{"formula": "SnThBaO", "sg": "No. 129", "xc": "r2SCAN+rVV10", "V/N [Å³ per atom]": 28.5}
{"formula": "AuBiO3", "sg": "No. 62", "xc": "HSE06+D3", "V/N [Å³ per atom]": 14.2}
{"formula": "AlIn2K2CsSe6", "sg": "No. 5", "xc": "r2SCAN+rVV10", "V/N [Å³ per atom]": 30.9}
{"formula": "MgTe", "sg": "No. 223", "xc": "r2SCAN", "V/N [Å³ per atom]": 41.9, "expt.": "MgTe (P63mc): volume = 32.42 Å³/atom (diffraction)"}